Simulation summary

formula; space group; system; method; remark; result; measured
Hf₂N₃Nb; Immm; (001) facet, 4.7 Å film; revPBE; -; electronic density of states near the Fermi level (within about 0.2 eV) 0.672 states/eV per atom; -
GeN₈Si₅; Pm; indium-on-silicon substitution (site 4 of 5), 1 in 10; mBJ; doubtful; cell spin magnetic moment 1 Bohr magnetons; -
Al₂BP₃; P3m1; lead-on-aluminum substitution (site 1 of 2), 1 in 8; DFT-PBEsol; -; "calculated max. energy gap near EF 0.280 eV; calculated occupied-unoccupied gap 0.000 eV"; -
Cr₂S₄Ti; C2/m; (001) facet, 10.6 Å film; DFT-PBEsol; -; work function Φ 4.78 eV; -
BiSb3Se2S4; Cm; -; PBE+D3(BJ); -; formation energy -0.35 eV/atom; -
thiogallate-type cadmium aluminum selenide; -; -; PET-OMAD-S+D3(BJ) (machine-learned potential); -; formation energy -0.71 eV/atom; -
YSc2InN4; I-4m2; under -0.75% of biaxial strain in the (001) plane; DFT-HSE06; -; "calculated max. energy gap near EF 1.733 eV; calculated occupied-unoccupied gap 1.733 eV"; -
As₆GaIn₅; Cm; -; DFT-PBE; -; cell volume per atom 28.6 Å³/atom; -
ZrPtGe2; Pmn21; -; DFT-PBE; -; formation energy -0.57 eV/atom; -
Mg2Sn3O8; P63mc; Bi substituting for Mg (4-fold site), 1 in 4; DFT-r2SCAN; -; "calculated max. energy gap near EF 1.565 eV; calculated occupied-unoccupied gap 0.000 eV"; -
CuPt-ordered AsGa₂P; -; (112̄0) facet, 6.0 Å film; DFT-r2SCAN; -; ionisation energy 5.47 eV; -
Mo₂S₃Se; Pm; sheet, 2 layers; LDA+SOC; -; calculated energy band gap 0.96 eV; Mo2S3Se (alloy, P63/mmc): optical gap 1.79 eV (1 layer, photoluminescence)